Simulation summary

formula, symmetry, case, expt., theory, remark, result
AlPtV(11-24) surface, P63/mmc, -, -, DFT (r2SCAN), -, work function Φ 4.44 eV
Y2O2(O2), C2/m, -, -, Boltzmann equation in r2SCAN, -, "proportion of κ_L due to wave-like phonon tunnelling at 300 K (Boltzmann equation, r2SCAN) 1.12 %; κ_L,max/κ_L,min (r2SCAN, 300 K) 1.21; r2SCAN phonon thermal conductivity κ_ph in the direction of poorest heat conduction at 300 K 15.47 W m-1 K-1; mode-averaged phonon linewidth normalized by frequency at 300 K with the r2SCAN meta-GGA 1.2 %; r2SCAN BTE lattice thermal conductivity at 300 K, averaged over x, y and z 17.48 W m-1 K-1"
ZnIn2GeN4, I-42m, -, -, DFT (r2SCAN), -, shear modulus G 72 GPa; elastic modulus 187 GPa
O3Rh2, R-3c, -, "density 8.02 g/cm³ (I, corundum, 298 K, X-ray density); O3Rh2 (III, Pbca): band gap 1.2 eV", PBE0, -, calculated min. direct gap 3.51 eV; ρ 8.09 g cm⁻³; E_hull (compound itself excluded from the hull) -170 meV/atom
Cl4Nb, C2/m, -, -, TASK, -, "calculated E_g,dir^TASK − E_g,fund^TASK 0.02 eV"
MnO4Ta, P2/c, temperature: 300, -, DFT (r2SCAN), -, "proportion of heat-carrying phonon scattering due to four-phonon interactions in an r2SCAN BTE calculation at 300 K 3.4 %; mean free path above which phonons carry half of the heat at 300 K (Boltzmann transport, r²SCAN) 37.3 nm"
CrPS3, C2/m, -, -, r2SCAN+rVV10, -, ΔH_f -0.59 eV atom⁻¹
ordered Ga0.5Al0.5Sb, R3m, -, -, hybrid DFT (HSE06), -, calculated min. direct gap 0.99 eV; calculated band-gap energy (incl. SOC) 0.76 eV
N2Sn3Sr9, P-3m1, -, -, Boltzmann equation in the hybrid HSE06, "without scattering by electrons or spins, k-mesh untested; metallic, and in good metals electrons carry most of the heat; the lattice part leaves out scattering by electrons, so may be too high", "lattice thermal conductivity anisotropy ratio κ_max/κ_min at 300 K (BTE, HSE06) 1.17; κ_L along the lowest-κ_L direction (HSE06, 300 K) 1.08 W m-1 K-1; average lattice thermal conductivity at 300 K from the Boltzmann transport equation (HSE06) 1.20 W m-1 K-1"
CClGdN2, P21/m, -, -, DFT (r2SCAN), -, volume per atom 14.6 Å³/atom
cubic AsB, F-43m, "gap: G0W0, wavelength: 193, period: 100, width: 30, height: 150", -, "Meep, on r2SCAN+U+rVV10 with the gap of G0W0 from r2SCAN", -, wire grid polarizer contrast ratio at 193 nm 31.0 dB; TM transmittance of the wire-grid polarizer at 193 nm 33 %
As2CaCo2, I4/mmm, -, -, DFT (r2SCAN), -, calculated E_gap 0.00 eV
ScGaTe3, Cmc21, -, -, "derived from AMSET without the carriers' screening of phonons (r2SCAN's bands fitted to HSE06's, with spin-orbit coupling), and from the phonons' Boltzmann equation (r2SCAN+rVV10)", -, maximum n-type thermoelectric figure of merit at 900 K (κ_L scaled from 300 K) 1.12
CrCuHfSe4, Imma, -, -, hybrid DFT (HSE06), -, calculated E_gap 0.73 eV
N2SeTh2, P-3m1, temperature: 300, -, hybrid DFT (HSE06), -, "lattice thermal conductivity along the c axis at 300 K (BTE, HSE06) 8.05 W m-1 K-1"
Ho2O2S, P-3m1, -, -, Boltzmann equation in r2SCAN+rVV10, -, "proportion of κ_L due to wave-like phonon tunnelling at 300 K (Boltzmann equation, r2SCAN) 0.44 %; max-to-min anisotropy ratio of the phonon thermal conductivity at 300 K from r²SCAN BTE calculations 1.49; smallest principal value of the lattice thermal conductivity tensor at 300 K from the Boltzmann transport equation with r²SCAN 13.43 W m-1 K-1; mean ratio of phonon line width to phonon frequency at 300 K (DFT-BTE, r2SCAN) 0.97 %; mean phonon thermal conductivity κ_ph at 300 K calculated using r2SCAN with van der Waals corrections 17.85 W m-1 K-1"
Cd3Nb6O11, P-3m1, -, -, r2SCAN+rVV10, -, magnetic moment per atom 0.00 μ_B/atom
BiCY3, Cmmm, -, -, DFT (r2SCAN), -, width of the photon-energy range with indefinite permittivity 0.00 eV; chroma C* 2; CIE 1976 lightness (L*) 68; a* value 2; b* component in CIE L*a*b* color space 0.0; lowest of the three principal plasma energies 2.35 eV
ilmenite-type MgO3Sn, -, -, "MgO3Sn (phase not stated): thermal conductivity 0.0761 W/(cm K), or 7.61 W/(m K) (317.3 K, bulk density 5.18 g/cm3, water absorption 0.26%), thermal conductivity 0.0808 W/(cm K) (321.7 K, bulk density 5.18 g/cm3, water absorption 0.26%)", DFT (r2SCAN), -, "BTE-calculated LTC along the a axis at 300 K using r2SCAN 14.05 W m-1 K-1; lattice contribution to the thermal conductivity along b at 300 K (Boltzmann transport, r2SCAN meta-GGA) 14.05 W m-1 K-1; c-axis lattice thermal conductivity at 300 K from the Boltzmann transport equation with r2SCAN 13.12 W m-1 K-1; mean free path above which phonons carry half of the heat at 300 K (Boltzmann transport, r²SCAN) 93.4 nm; isotropic average of the lattice thermal conductivity tensor at 300 K without isotopic disorder (phonon Boltzmann equation, r2SCAN meta-GGA) 14.07 W m-1 K-1; proportion of heat-carrying phonon scattering due to four-phonon interactions in an r2SCAN BTE calculation at 300 K 3.5 %"
BaCd4Ge2, P42/mnm, spin-orbit: if heavy, -, isotropic Eliashberg theory in r2SCAN, -, isotropic Eliashberg T_c 3.3 K
AgCdCs2, R3m, -, -, DFT (r2SCAN), -, λ_ep⟨(ħω)²⟩ with the r²SCAN functional 12 meV²; logarithmic average phonon frequency ω_log in r2SCAN 4.6 meV
K2ZrTe3, P21/c, -, -, DFT (r2SCAN), -, ρ 4.12 g cm⁻³; E_hull (compound itself excluded from the hull) -19 meV/atom; E_coh per atom 3.59 eV atom⁻¹
BaO3Zn2, Cmc21, "bands: hse06, direction: fastest, kelvin: 300, field: 100, length: 50", -, ensemble Monte Carlo (on r2SCAN's valleys corrected by HSE06), with imaginary phonons left out, peak drift velocity v_p of electrons 1.90 10⁷ cm/s; E-field to attain 90% of max. electron velocity 290 kV/cm; electric field at peak electron drift velocity 360 kV/cm; percentage fall in electron velocity from its maximum on doubling the field 33 %; electron drift velocity v_d at E = 100 kV/cm 0.84 10⁷ cm/s; average carrier energy for electrons under a 100 kV/cm applied field 0.051 eV
CuHf4Si4, C2/m, -, -, DFT (r2SCAN), -, shear modulus G 106 GPa; elastic modulus 260 GPa
LaMnO6SbSr, Pc, -, -, DFT (r2SCAN), with a line 82% as strong at 333 cm⁻¹, strongest IR peak position 357 cm-1
Al2WZn, I4/mmm, -, -, "PBEsol with the coupling to phonons, with spin-orbit coupling", -, Sommerfeld coefficient with SOC 0.81 mJ/(mol K²)
As6O24SrZr4, R-3, -, -, "r2SCAN, from the elastic constants", -, longitudinal elastic wave velocity of the polycrystalline aggregate 5.05 km s⁻¹; v_t (polycrystal) 3.09 km s⁻¹; elastic Debye temperature 398 K
SrV2O5, Pmmn, -, -, "r2SCAN+U with independent particles and r2SCAN+U's gap, at long wavelengths", -, static birefringence Δn (IPA) 0.149; static refractive index in the independent-particle approximation 2.13
Ba2CaO6W, I4/m, -, volume 14.81 Å³/atom (diffraction), DFT (r2SCAN), -, volume per atom 14.8 Å³/atom
BaBiSn2, Cm, -, -, DFT (PBEsol), -, volume per atom 31.1 Å³/atom
Ca2FeMoO6, P21/c, -, "saturation moment per atom 0.37 μB (monoclinic double perovskite, ceramic, SQUID magnetometry)", DFT (r2SCAN), -, magnetic moment per atom 0.40 μ_B/atom
β-AlGaO3, -, -, -, hybrid DFT (HSE06), -, ΔH_f -2.56 eV atom⁻¹